First-principles data

Formula & Symmetry & System & Method & Remark & Calculated electronic band gap [eV] & experimental value \\
\hline
FeCo4Ni8 & C2/m & P = 2 GPa & PBEsol+DMFT & - & 0.00 & - \\
Ba2La2Cu2Se3S3 & Pm & biaxial ε_∥ = +1.5%, (001) plane & DFT (PBEsol) & - & 0.82 & - \\
In4Hf2GeO12 & P1 & at the lattice parameters of In4Hf2SnO12 & HSE06 hybrid DFT & - & 3.70 & - \\
MgLaLuO4 & Aem2 & P = 2 GPa & AM05 & - & 3.91 & - \\
A15 Mo3Ge & Pm-3n & - & DFT (PBEsol) & - & 0.00 & band gap 0 eV (A15, a metal, no gap) \\
VMo5N3 & P3m1 & - & optB86b-vdW & - & 0.00 & - \\
VIrSi & P-62m & - & WC & - & 0.00 & - \\
Ga8N2AsP3Sb2 & C2 & - & HSE06 hybrid DFT & - & 1.54 & - \\
SrPtH4 & Immm & +1.12% shear strain between [001] and [100] & HISS & - & 2.85 & - \\
Cu2GeS3 & Imm2 & P = 10 GPa & r2SCAN-L & doubtful: the gap is so narrow that the bands may be crossed or inverted & 0.06 & Cu2GeS3 (Cc) at ambient pressure: band gap 1.65 eV (powder, 295 K, quantum-efficiency edge) \\
V3SnO8 & P2 & biaxial ε_∥ = +1.5%, (100) plane & DFT (PBEsol) & - & 0.00 & - \\
Nb5Ir7 & Pmm2 & biaxial ε_∥ = +1.2%, (001) plane & MS-PBEl & - & 0.00 & - \\
Cu2CdSiS4 & Pmn21 & P = 7.5 GPa & HSE12 & - & 3.07 & Cu2CdSiS4 (orthorhombic, Pmn21) at ambient pressure: band gap 2.45 eV \\
Ba3Al2O6 & I4/mmm & - & HSE06 hybrid DFT & - & 3.07 & - \\
K2TaAlO6 & Fm-3m & -4.5% [001] uniaxial strain, lateral dimensions fixed & DFT-LDA & - & 0.00 & - \\
TiPtSe2Te2 & P3m1 & - & MS-B86bl & - & 0.00 & - \\